HSE06 gives Ga substituting for B (next to 3 P and 1 Sb) in B3P2Sb (Imm2) (1 in 27) a computed widest band gap in the vicinity of the Fermi level of 1.173 eV and a computed HOMO-LUMO energy gap ΔEHL of 1.173 eV.

HSE06 gives a Pb_{Sn} center in Mg₂P₄SiSn (I4̄) (1 out of 8) a computed widest band gap in the vicinity of the Fermi level of 2.150 eV and a computed HOMO-LUMO energy gap ΔEHL of 2.150 eV.

HSE03 predicts that the (101̄0) AuZn₅ surface (P6̄2m) (film 16.5 angstroms in thickness) (remark: doubtful: it includes the strain energy of another functional's geometry) has a surface energy σ of 0.97 J/m^2.

r2SCAN gives AsSbSiZn (I2₁2₁2₁) a hole effective mass (harmonic mean over directions) of 0.138 m₀, a polycrystalline shear modulus in the Voigt-Reuss-Hill approximation of 40.17 GPa, an aggregate Young's modulus Y (VRH) of 99.96 GPa, a ν (Hill average) of 0.244, a longitudinal wave speed cL in a polycrystal of 4.902 km/s and a transverse wave speed cT in a polycrystalline solid of 2.852 km/s.

LDA predicts that a Hf_{Ti} center in Se₃TeTiZr (P3m1) (1 out of 4) (remark: doubtful: it includes the strain energy of another functional's geometry) has a substitution energy E_sub of -0.38 eV.

r2SCAN gives Zr substituting for Ga in FeCo2Ga (Fm-3m) (1 in 8) a density of electronic states g(E) within roughly 0.4 eV on either side of the Fermi level of 0.434 states/eV per atom, a spin polarization near the Fermi level of -14.33 %, a total spin magnetic moment of the cell of 41.53 Bohr magnetons and a largest atomic spin magnetic moment of 3.023 Bohr magnetons.

r2SCAN gives the (010) Pb₃S₄Sn surface (P2₁/m) (film 6.2 angstroms in thickness) a surface energy σ of 0.44 J/m^2.

PBEsol predicts that a Zn_{Sn} center in SnTi₂ (P6₃/mmc) (1 out of 12) (remark: doubtful) has a substitution energy E_sub of 0.80 eV.

r2SCAN predicts that a (101) surface slab of Mn₂TaTi₃ (~11 Å thick, indexed on the ordered crystal's axes, outermost Mn replaced by Cu) has a computed Eg of 0.00 eV.

TM predicts that ordered In₀.₆₂₅Ga₀.₃₇₅As (Pm) (remark: doubtful: the k-points may have missed a band edge, or a crossing of bands) has a computed HOMO-LUMO energy gap ΔEHL of 0.066 eV.

WC predicts that the (110) AgMg₅Sn₄ surface (P4/mmm) (film 7.0 angstroms in thickness) has a vacuum work function of 4.11 eV.

HSE06 gives a neutral V_{Sc} center (site 1 of 2) in N₈Sc₇Y (Fm3̄m) (supercell of 32 atoms) (remark: doubtful: the run may have ended in a false, metastable or unconverged electronic or spin state) a total spin magnetic moment of the cell of 0.500 Bohr magnetons and a largest atomic spin magnetic moment of 0.111 Bohr magnetons.

MACE-MPA-0 (machine-learned potential) predicts that FeHf₂In (P4/mmm) has a polycrystalline shear modulus in the Voigt-Reuss-Hill approximation of 32.45 GPa, an aggregate Young's modulus Y (VRH) of 88.77 GPa, an elastic constant C11 of 198.5 GPa, an elastic constant C12 of 58.36 GPa, an elastic constant C13 of 85.15 GPa and an elastic constant C33 of 155.3 GPa.

BEEF-vdW predicts that a Hf_{Zr} center in BiGaZr₆ (Pm3̄) (1 out of 24) has a density of electronic states g(E) within roughly 0.4 eV on either side of the Fermi level of 1.245 states/eV per atom.

HSE06 predicts that a Si_{Al} center (10-fold site) in Al₈ScV₄ (I4/mmm) (1 out of 16) has a density of electronic states g(E) within roughly 0.4 eV on either side of the Fermi level of 0.359 states/eV per atom.

PBEsol gives the (0001) surface of Pt3Sn (P63/mmc) (6.9 Å film) a surface energy σ of 1.35 J/m^2.

r2SCAN+SOC predicts that the (101) Ag₄HfSc surface (P4/mmm) (film 13.0 angstroms in thickness) (remark: doubtful: it includes the strain energy of another functional's geometry) has a surface energy σ of 1.78 J/m^2.

PBEsol gives awaruite (FeNi₃) an a-axis lattice constant of 3.488 Å, a ρ of 9.074 g/cm³, an average nearest-neighbour interatomic distance of 2.466 Å and a minimum atomic pair distance r_min of 2.466 Å. As measured, it has a = 3.54 Å (L1_2).

HSE06 gives Au₂Br₈Cl₄Cu₂K₃Rb (P4̄m2) (remark: doubtful: two programs disagree under PBEsol) a computed Eg of 1.14 eV.

PET-OMat-S (machine-learned potential) predicts that Fe₄NiPt₅ (P4/mmm) has a mean atomic volume of 13.0 Å³/atom.

vdW-DF2 predicts that Ti7VSi8 (Pmmm) (remark: doubtful: it includes the strain energy of another functional's geometry) has an E_f of -0.19 eV per atom.

r2SCAN gives the (110) Al₃NiPtRh surface (P4mm) (film 6.2 angstroms in thickness) a surface energy σ of 1.64 J/m^2.

HSEsol predicts that the (111) AsFe₃ surface (Pm3̄m) (film 8.3 angstroms in thickness) (remark: doubtful: it includes the strain energy of another functional's geometry) has a surface energy σ of 1.56 J/m^2.

HSE06 gives Al2BP3 (Cm) a computed widest band gap in the vicinity of the Fermi level of 1.648 eV and a computed HOMO-LUMO energy gap ΔEHL of 1.648 eV.

MS-PBEl gives Hf₅Pt₃ (P6₃/mcm) a density of electronic states g(E) within roughly 0.4 eV on either side of the Fermi level of 0.847 states/eV per atom.

HSE06 predicts that ordered In₀.₅Ga₀.₅P (R3m) has a computed widest band gap in the vicinity of the Fermi level of 1.581 eV and a computed HOMO-LUMO energy gap ΔEHL of 1.581 eV. As measured, In0.5Ga0.5P (phase not stated) has a band gap of 1.83 eV (p-type layer in tandem cell).

r2SCAN gives Ca6Ag16N (Im-3m) an a-axis lattice constant of 9.782 Å. As measured, Ca6Ag16N (Im-3m) has a = 9.784 Å (diffraction).

PBEsol predicts that wolframite-type iron(II) tungstate has a density of electronic states g(E) within roughly 0.4 eV on either side of the Fermi level of 0.476 states/eV per atom, a spin polarization near the Fermi level of -99.70 % and a largest atomic spin magnetic moment of 3.446 Bohr magnetons. Measurements on it find an ordered moment of 4.75 μB (for Fe, 30 K, neutron powder diffraction).

r2SCAN predicts that CaN₈Na₃Ta₄ (R3̄m) has a ρ of 8.263 g/cm³, an average nearest-neighbour interatomic distance of 2.205 Å, an a-axis lattice constant of 6.250 Å, a unit-cell parameter c of 16.84 Å, an average bond length from Ca to its 6 closest atoms of 2.454 Å and an average bond length from Na to its 6 closest atoms of 2.471 Å.

LDA predicts that a neutral Fᵢ center in CaF₈Zn₃ (Cm) (vs. pure elements, 36 atoms/cell) (remark: doubtful: it includes the strain energy of another functional's geometry) has a formation energy E_f of 0.13 eV.

PET-OMAD-S (machine-learned potential) predicts that a neutral V_{N} center (site 3 of 8) in Al₂N₈Sn₃Zn₃ (Pm) (vs. pure elements, 32 atoms/cell) has a formation energy E_f of 2.15 eV.

PET-OMat-S (machine-learned potential) predicts that As substituting for Ge in Zr3Ti3Ge2Si (P31m) (1 in 12) has a substitution energy E_sub of -0.81 eV.